Simulation summary

With HSE06, we obtain for neutral antisite boron on the selenium sublattice (site 3 of 4) in K2B2Se7 [P-1, no. 2] (44 atoms per supercell) a computed maximum bandgap in the neighbourhood of the Fermi energy of 1.974 eV, a computed energy gap between occupied and unoccupied states of 1.974 eV, a total spin moment per cell of 1 μB and a maximum local spin moment of 0.258 μB.

Calculations on Mo2STe3 [P-6m2] with M05-2X yield a computed maximum bandgap in the neighbourhood of the Fermi energy of 1.960 eV and a computed energy gap between occupied and unoccupied states of 1.960 eV.

With HSE06, we obtain for a neutral sulfur vacancy defect (site 4 of 5) in ordered Hg0.6Zn0.4S [Cm, no. 8] (30 atoms per supercell) (remark: doubtful) a computed maximum bandgap in the neighbourhood of the Fermi energy of 1.211 eV and a computed energy gap between occupied and unoccupied states of 1.211 eV.

Calculations on niobium incorporated on the copper sublattice in copper(I) tetracyanoborate [P-43m, no. 215] (1/4 substitution) with DD-RSH-CAM yield a computed maximum bandgap in the neighbourhood of the Fermi energy of 3.490 eV and a computed energy gap between occupied and unoccupied states of 2.987 eV.

With LDA, we obtain for Bi substituting for Te in Ga2SeTe2 [Cm] (1 in 14) a computed maximum bandgap in the neighbourhood of the Fermi energy of 0.811 eV and a computed energy gap between occupied and unoccupied states of 0.000 eV. In experiments on undoped Ga2SeTe2 (defect zincblende with ordered vacancy planes, F-43m), the band gap is 1.22 eV (optical transmission and reflectance).

With HSE06, we obtain for Ba7Tl13ZnS14 [R3, no. 146] a computed maximum bandgap in the neighbourhood of the Fermi energy of 0.905 eV, a computed energy gap between occupied and unoccupied states of 0.697 eV and a maximum local spin moment of 0.091 μB.

With r2SCAN+D3(BJ)-ATM, we obtain for a neutral native germanium interstitial in Ba9Ge4O [C2/m, no. 12] (28 atoms per supercell) a computed maximum bandgap in the neighbourhood of the Fermi energy of 0.263 eV and a computed energy gap between occupied and unoccupied states of 0.000 eV.

Calculations on Mo substituting for W in Sr2CoWO6 [P21/c] (1 in 4) with HSE06 (remark: doubtful) yield a computed maximum bandgap in the neighbourhood of the Fermi energy of 2.386 eV and a computed energy gap between occupied and unoccupied states of 2.386 eV.

With vdW-DF2, we obtain for ZnAlSiN3 [P1] a computed maximum bandgap in the neighbourhood of the Fermi energy of 3.885 eV and a computed energy gap between occupied and unoccupied states of 3.885 eV.

With PBE0, we obtain for hafnium incorporated on the tin sublattice in kesterite CZTSe [I-4, no. 82] (1/4 substitution) a computed maximum bandgap in the neighbourhood of the Fermi energy of 1.714 eV and a computed energy gap between occupied and unoccupied states of 1.714 eV. Experimentally, undoped Cu2ZnSnSe4 (I-4) has a band gap of 0.98 eV (powder, diffuse reflectance).

Calculations on phosphorus incorporated on the nitrogen sublattice (next to 2 Al and 2 Ga) in GaAl2N3 [P31m, no. 157] (1/18 substitution) with r2SCAN yield a computed maximum bandgap in the neighbourhood of the Fermi energy of 3.052 eV and a computed energy gap between occupied and unoccupied states of 3.052 eV. When GaAl2N3 (alloy, P63mc) is measured, the band gap is 4.87 eV (film, optical transmittance and reflectance).

Calculations on P substituting for O (3-fold site) in Mg2BiAsO6 [Cmcm] (4.17% P) with DD-r2SCANH (remark: doubtful) yield a computed maximum bandgap in the neighbourhood of the Fermi energy of 3.357 eV.

Calculations on neutral hydrogen in an interstitial position in vanadium pentoxide [Cc, no. 9] (28 atoms per supercell) with r2SCAN yield a computed maximum bandgap in the neighbourhood of the Fermi energy of 1.524 eV and a computed energy gap between occupied and unoccupied states of 0.000 eV. Experiment gives undoped V2O5 (Pmmn) a band gap of 2.23 eV.

With HSE06, we obtain for zinc incorporated on the silver sublattice (site 1 of 2) in Ag2CuAsS4 [I-4, no. 82] (1/10 substitution) a computed maximum bandgap in the neighbourhood of the Fermi energy of 1.041 eV and a computed energy gap between occupied and unoccupied states of 0.000 eV.

With HSE06, we obtain for arsenic incorporated on the nitrogen sublattice in Ga2NP [P-4m2, no. 115] (1/8 substitution) a computed maximum bandgap in the neighbourhood of the Fermi energy of 1.407 eV and a computed energy gap between occupied and unoccupied states of 1.407 eV.

Calculations on a neutral Br vacancy (10-fold site) in RaSrBr4 [R-3m] (24-atom cell) with HSE06 yield a computed maximum bandgap in the neighbourhood of the Fermi energy of 4.199 eV, a computed energy gap between occupied and unoccupied states of 0.425 eV, a total spin moment per cell of 1 μB and a maximum local spin moment of 0.031 μB.

Calculations on Rb2NiAs2 [C2/c] with HSE06 yield a computed maximum bandgap in the neighbourhood of the Fermi energy of 1.541 eV and a computed energy gap between occupied and unoccupied states of 1.541 eV.

With vdW-DF-cx, we obtain for ilmenite-type CuVO3 [R-3, no. 148] a computed maximum bandgap in the neighbourhood of the Fermi energy of 0.733 eV and a computed energy gap between occupied and unoccupied states of 0.733 eV.

With WC, we obtain for a neutral tellurium vacancy defect in Tl2ZnSiTe4 [I-42m, no. 121] (32 atoms per supercell) a computed maximum bandgap in the neighbourhood of the Fermi energy of 0.409 eV and a computed energy gap between occupied and unoccupied states of 0.409 eV.

Calculations on a neutral Te vacancy in MgZn2Se2Te [P21] (24-atom cell) with revTPSS yield a computed maximum bandgap in the neighbourhood of the Fermi energy of 1.396 eV and a computed energy gap between occupied and unoccupied states of 1.396 eV.

With HSE06, we obtain for titanium disulfide [I41/amd, no. 141] a computed maximum bandgap in the neighbourhood of the Fermi energy of 0.235 eV and a computed energy gap between occupied and unoccupied states of 0.235 eV. When TiS2 (CdI2 type, P-3m1) is measured, the band gap is 0.3 eV (single crystal).

With AM05, we obtain for a neutral selenium vacancy defect (next to 1 Ti and 2 Zr) in a sheet of ZrTi2Se6 (27 atoms per supercell) a computed maximum bandgap in the neighbourhood of the Fermi energy of 0.525 eV and a computed energy gap between occupied and unoccupied states of 0.000 eV.

With HSE06@PBE, we obtain for a neutral O vacancy (site 4 of 8) in Mg3Zn5O8 [Pm] (32-atom cell) a computed maximum bandgap in the neighbourhood of the Fermi energy of 2.584 eV and a computed energy gap between occupied and unoccupied states of 2.584 eV.

Calculations on germanium incorporated on the gallium sublattice (site 2 of 3) in InGa6As7 [Imm2, no. 44] (1/12 substitution) with HSE06 yield a computed maximum bandgap in the neighbourhood of the Fermi energy of 0.664 eV and a computed energy gap between occupied and unoccupied states of 0.000 eV.

Calculations on radium incorporated on the lanthanum sublattice (6-fold site) in La3AgO6 [P2/m, no. 10] (1/12 substitution) with r2SCANh (remark: doubtful: the cell isn't fully relaxed) yield a computed maximum bandgap in the neighbourhood of the Fermi energy of 1.677 eV, a computed energy gap between occupied and unoccupied states of 0.457 eV, a total spin moment per cell of 1 μB and a maximum local spin moment of 0.220 μB.

With AM05, we obtain for tin incorporated on the lithium sublattice in ilmenite lithium niobate (1/8 substitution) a computed maximum bandgap in the neighbourhood of the Fermi energy of 1.744 eV and a computed energy gap between occupied and unoccupied states of 0.133 eV. As measured, undoped LiNbO3 (R3c) has a band gap of 3.95 eV (optical absorption).

With LC-ωPBE, we obtain for magnesium incorporated on the silicon sublattice in copper metasilicate [Pmma, no. 51] (1/8 substitution) (remark: not the ground state; doubtful) a computed maximum bandgap in the neighbourhood of the Fermi energy of 6.089 eV. When undoped CuSiO3 (dehydrated dioptase, R-3) is measured, the band gap is 3.52 eV (powder, 300 K, UV-VIS reflectance).

Calculations on SnGe2Si4 [R3m, no. 160] with r2SCAN+SOC yield a computed maximum bandgap in the neighbourhood of the Fermi energy of 0.235 eV and a computed energy gap between occupied and unoccupied states of 0.235 eV.

With HSE06, we obtain for selenium incorporated on the oxygen sublattice (site 3 of 4) in hexagonal YGaO3 [P63cm, no. 185] (1/18 substitution) a computed maximum bandgap in the neighbourhood of the Fermi energy of 3.548 eV and a computed energy gap between occupied and unoccupied states of 3.548 eV.

With HSE12, we obtain for a neutral oxygen vacancy defect in iron oxybromide [P2/c, no. 13] (24 atoms per supercell) (remark: doubtful) a computed maximum bandgap in the neighbourhood of the Fermi energy of 1.780 eV.

With HSE06, we obtain for a neutral oxygen vacancy defect (site 3 of 4) in ordered Mg0.5Zn0.5O [Cmmm, no. 65] (24 atoms per supercell) a computed maximum bandgap in the neighbourhood of the Fermi energy of 2.002 eV and a computed energy gap between occupied and unoccupied states of 2.002 eV. As measured, Mg0.5Zn0.5O (alloy) has a band gap of 4.5 eV (film, metastable solid solution).

Calculations on lithium incorporated on the cadmium sublattice (site 1 of 3) in Cd3SbBr3 [Pm, no. 6] (1/12 substitution) with HSE06 yield a computed maximum bandgap in the neighbourhood of the Fermi energy of 0.753 eV and a computed energy gap between occupied and unoccupied states of 0.000 eV.